BiTlSSe (P4/mmm) by SevenNet-l3i5 (machine-learned potential) => energy of formation -0.24 eV per atom
ReMoW2Se8 (Pmm2) by LAK (remark: doubtful: it includes the strain energy of another functional's geometry) => energy of formation -0.42 eV per atom
MoNbTe4 (Cm) by r2SCAN+rVV10+SOC (remark: doubtful: it includes the strain energy of another functional's geometry) => energy of formation -0.41 eV per atom
ilmenite-type lithium metaniobate by SevenNet-l3i5+D3(BJ) (machine-learned potential) => energy of formation -2.49 eV per atom [measured: LiNbO3 (rhombohedral, R3c): formation enthalpy = -1342 kJ/mol, or -2.782 eV/atom (powder, 298 K, oxide melt solution calorimetry with thermochemical cycle)]
BeAuSb (P63mc) by LAK => energy of formation 0.07 eV per atom
RuSnSr2O6 (I4/m) by PBE => energy of formation -1.88 eV per atom
BiLa4Sb3 (Pm-3m) by PBEsol (remark: doubtful: it includes the strain energy of another functional's geometry) => energy of formation -1.19 eV per atom
Ga2YSc2N5 (R3m) by LDA => energy of formation -1.66 eV per atom
Nb5TaN6 (Pmm2) by PET-OMAD-S (machine-learned potential) => energy of formation -1.36 eV per atom
GeBi2Sb2Te7 (P-3m1) by LDA (remark: doubtful: it includes the strain energy of another functional's geometry) => energy of formation -0.09 eV per atom
AlAuLu2Se5 (P3m1) by PBEsol (remark: doubtful: it includes the strain energy of another functional's geometry) => energy of formation -1.06 eV per atom
Ru2FeTa (Fm-3m) by r²SCAN => energy of formation -0.31 eV per atom
Cs2Sn2Cl3Br3 (P-4m2) by PBE+D3 => energy of formation -1.56 eV per atom
HfSnI8 (P2) by PBE+D3(BJ) => energy of formation -0.95 eV per atom
ordered Cd0.5Hg0.5S (R-3m) by PBEsol (remark: doubtful: it includes the strain energy of another functional's geometry) => energy of formation -0.28 eV per atom
Ru3Ta (Pm-3m) by PET-OMat-S (machine-learned potential) => energy of formation -0.18 eV per atom
GaZn4HgOs2 (R-3m) by PET-OMAD-S (machine-learned potential) => energy of formation 0.37 eV per atom
MoBaSb2 (I4/mmm) by PBEsol => energy of formation -0.38 eV per atom
Ga3Sc3YN7 (R3m) by PET-OMAD-S (machine-learned potential) => energy of formation -1.19 eV per atom
V3C2F (P-4m2) by PBEsol (remark: doubtful: it includes the strain energy of another functional's geometry) => energy of formation -0.54 eV per atom
TaTiSe2Te2 (Pm) by optB88-vdW (remark: doubtful: it relaxed to a cell whose proportions differ from the given one's by over 8%) => energy of formation -0.76 eV per atom
AlVO3 (R3c), spin-polarized, FM by LDA => energy of formation -3.09 eV per atom
Ga3AsSb2 (Imm2) by PBE => energy of formation -0.21 eV per atom
AlGaNP (P3m1) by r²SCAN => energy of formation -0.63 eV per atom
ScNbSe4 (P-6m2) by optB86b-vdW (remark: doubtful: it includes the strain energy of another functional's geometry) => energy of formation -0.94 eV per atom
WGeSi (C2/m) by r²SCAN => energy of formation -0.07 eV per atom
PtIr3GeSi3 (Pm) by LDA (remark: doubtful: it includes the strain energy of another functional's geometry) => energy of formation -0.66 eV per atom
Ti3CaBa2O9 (P-3m1) by SCAN (remark: doubtful: it includes the strain energy of another functional's geometry) => energy of formation -3.46 eV per atom
ordered Ge0.5Sn0.5O (Cmc21) by rVV10 => energy of formation -1.26 eV per atom
švenekite (monocalcium arsenate) by PBE => energy of formation -1.45 eV per atom
Ga2SeTe2 (R3m) by LDA (remark: doubtful: it includes the strain energy of another functional's geometry) => energy of formation -0.22 eV per atom
Cu6GeGa (Pmm2) by PBE (remark: doubtful: it includes the strain energy of another functional's geometry) => energy of formation -0.04 eV per atom